B1 C2 La1 N2 (No. 166) | DFT-r2SCAN | D_calc 3.17 g/cc | formation energy with respect to competing phases 805 meV/atom | cohesive energy (E_coh) 6.06 eV/atom
Mn3 O5 (No. 10) | r2SCAN+U | calculated band gap 0.96 eV
Ir2 Mn1 Zr1 (No. 225) | DFT-r2SCAN | formation energy -0.74 eV/atom
Hg1 S4 Sn1 Tl2 (No. 121) | r2SCAN+rVV10 | rigidity modulus 14 GPa | Young's modulus 37 GPa
Cs1 Hg1 Na4 (No. 140) | DFT-r2SCAN | volume per atom 46.7 A^3/atom
ScWC2 (P63/mmc) | DFT-r2SCAN | volume per atom 11.1 A^3/atom
Ta5 Te4 W1 (No. 12), without spin polarization | r2SCAN+rVV10 | D_calc 11.84 g/cc | cohesive energy (E_coh) 6.27 eV/atom | electronic density of states at the Fermi level N(E_F) 0.493 per eV per atom
Li2 Pb1 Yb1 (No. 225) | DFT-r2SCAN | volume per atom 20.9 A^3/atom
B1 Re2 Si2 Y2 (No. 139) | DFT-r2SCAN | formation energy -0.56 eV/atom
O4 Pb5 S1 (No. 129) | DFT-HSE06 | calculated band gap 1.83 eV
Co2 Cr1 Ge1 (No. 225) | DFT-PBE | volume per atom 11.8 A^3/atom
Al2 In1 P3 (No. 36) | r2SCANh | net spin moment 0.00 μB/atom
C1 Nb2 O2 (No. 166) | r2SCAN+rVV10 | net spin moment 0.00 μB/atom
Ir4 Ni4 Si1 Ta1 (No. 115) | DFT-r2SCAN | net spin moment 0.00 μB/atom
NH4H2PO2 (Cmme) | r2SCAN+D4 | volume per atom 8.2 A^3/atom [lab value: volume = 8.51 Å³/atom (diffraction)]
BN (P63mc) | r2SCAN+rVV10 | formation energy -1.38 eV/atom [lab value: BN (hexagonal, P63/mmc): formation enthalpy = -254.4 kJ/mol, or -1.318 eV/atom (298 K)]